DFT results

Ca8Pd6CuAg (Fmm2) by r2SCAN meta-GGA => volume 23.8 Å³ per atom
B-tantalum pentoxide (C2/c) by r2SCAN meta-GGA => volume 12.0 Å³ per atom [expt.: Ta2O5 (Pmmm): volume = 12.73 Å³/atom (diffraction)]
RbMnBi (P4/nmm) by rev-vdW-DF2 => volume 32.2 Å³ per atom
OsRbCsO<sub>4</sub> (C2) by r2SCAN meta-GGA => volume 26.8 Å³ per atom
Pd3Sb (Pm-3m) by GGA-PBEsol => volume 15.9 Å³ per atom
monoclinic Rb2KI3Br6 (C2/m) by PBEsol+D3(BJ) => volume 32.9 Å³ per atom
NaSbSeTe (R3m) by r2SCAN meta-GGA => volume 28.6 Å³ per atom
Hg2SeTe (I-42m) by MACE-MPA-0 (machine-learned potential) => volume 34.0 Å³ per atom
Ga<sub>5</sub>N<sub>3</sub>As<sub>2</sub> (C2) by r2SCAN+D3(BJ)-ATM+SOC => volume 15.0 Å³ per atom
Ba5ZnCd5 (Amm2) by r2SCAN meta-GGA => volume 35.5 Å³ per atom
KLaSn2O6 (I-42m), -1% biaxial strain in the (001) plane by MACE-MPA-0 (machine-learned potential) => volume 13.5 Å³ per atom
Fe<sub>7</sub>Mn (I4/mmm) by PET-OMat-S (machine-learned potential) => volume 11.3 Å³ per atom